chalcopyrite CuAlSe2
functional: TM
calculated band gap: 1.3 eV
measured: band gap 2.7 eV

Ge1 Si3 in P2/m, -1% (010) biaxial strain
functional: PET-OMat-S (machine-learned potential)
remark: without LO-TO splitting
highest optical phonon frequency at Γ: 497 cm⁻¹
measured: Si0.75Ge0.25 (diamond-type random alloy, Fd-3m): highest zone-centre phonon 502 cm⁻¹ (film, 300 K, Raman scattering)

As2 Ba1 Sr1 in P-6m2
functional: DFT-PBEsol
remark: without LO-TO splitting
highest optical phonon frequency at Γ: 196 cm⁻¹

C1 Ge4 in R3m, +2% (0001) biaxial strain
functional: DFT-PBEsol
lowest Γ-point phonon frequency excluding acoustic modes (imaginary reported as negative): 49.26 cm⁻¹

Al4 Ni1 Rh1 Ru2 in Pmm2
functional: DFT-HSE06
calculated band gap: 0.0 eV

Ni6 Sb1 Ta1 in Cmmm
functional: vdW-DF2
average DOS within approximately ±0.2 eV of the Fermi level: 0.602 states/eV per atom

Cu1 Lu1 Si1 in P63mc, +3% (0001) biaxial strain
functional: HSEsol
remark: without LO-TO splitting
highest optical phonon frequency at Γ: 289 cm⁻¹

scheelite-type LuVO4 in I41/a, at 10 GPa
functional: DFT-HSE06
unit-cell edge length a: 4.892 Å
c: 10.79 Å
mass per unit volume: 7.455 g/cm³
average nearest-neighbour interatomic distance: 1.793 Å
minimum first-shell coordination distance d_min of V: 1.699 Å
distance from V to its farthest first-shell neighbor: 1.699 Å
measured: LuVO4 (zircon type, I41/amd) at ambient pressure: density 6.23 g/cm³

O1 S2 Y2 in Cmc21
functional: r²SCAN+D3(BJ)
remark: doubtful
reciprocal of the direction-averaged inverse hole effective mass: 1.369 m_e

Ca1 Mg5 Sb4 in P-3m1
functional: PET-OMAD-S (machine-learned potential)
average volume per atom: 27 Å³/atom

Co6 Pd3 Rh1 in Amm2
functional: PET-OMat-S (machine-learned potential)
E_f: 0.0 eV/atom

Hf2Ru in P4/mmm, on the lattice of Ta2Ru
functional: DFT-r2SCAN
average DOS within approximately ±0.2 eV of the Fermi level: 0.697 states/eV per atom